Computed values

a Li2SrMg2(10-14) slab (R-3m, No. 166) was studied in r2SCAN, where its workfunction equals 2.94 eV. Sc2HfO5 (Pnma, No. 62) was studied in r2SCAN, where its ε_∞ equals 5.14, its min. optical phonon freq. (Γ point) equals 37 1/cm and its top of the phonon spectrum at Γ with the LO–TO correction applied equals 738 1/cm. Within r2SCANh, Sm3AuO6 (P-1, No. 2) (remark: 4f levels left out) is found to have a computed bandgap energy of 3.19 eV. Zr3RhO (Cmcm, No. 63) was studied in r2SCAN, where its thermal-conductivity-weighted median phonon mean free path at 300 K from r2SCAN BTE calculations equals 27.4 nm, its four-phonon (4ph) share of scattering among the phonons responsible for heat transport at 300 K from the Peierls–Boltzmann equation in r2SCAN equals 5.5 % and its r2SCAN gain in phonon thermal conductivity at 300 K with all elements monoisotopic equals 1.53 %. Li2W2O7 (P-1, No. 2) was studied in HSE06, where its computed bandgap energy equals 5.23 eV. In experiments on it, the band gap is 4.03 eV (powder, UV-Vis diffuse reflectance). Within Boltzmann equation in r2SCAN+rVV10, Ga4SbAs3 (P-43m, No. 215) is found to have an off-diagonal share of the lattice thermal conductivity at 300 K from r2SCAN Boltzmann transport of 0.62 %, a ratio of maximum to minimum directional lattice thermal conductivity at 300 K from the Boltzmann transport equation with the r2SCAN functional of 1.00, a minimum over directions of the lattice thermal conductivity κ_l at 300 K from r2SCAN Boltzmann transport of 28.70 W/(m·K), an average phonon linewidth-to-frequency ratio at 300 K from the Boltzmann transport equation with r2SCAN of 0.58 % and an isotropic average of the lattice thermal conductivity tensor at 300 K (Boltzmann transport, r2SCAN meta-GGA) of 28.70 W/(m·K). The (210) surface of YRhGa (Pnma) was studied in r2SCAN, where its surface energy σ equals 1.26 J/m2. Within r2SCAN+rVV10, C38-type MnAlGe is found to have a transport spin polarization of 42 %, an rms group velocity of electrons at the Fermi energy of 4.93 10⁵ m/s, an ω_p,min over all directions of 3.58 eV, a resistivity–MFP product of 19.6 10⁻¹⁶ Ω m², a resistivity–mean free path product along the most favorable axis of 18.7 10⁻¹⁶ Ω m² and a ρλ along the worst axis of 20.2 10⁻¹⁶ Ω m².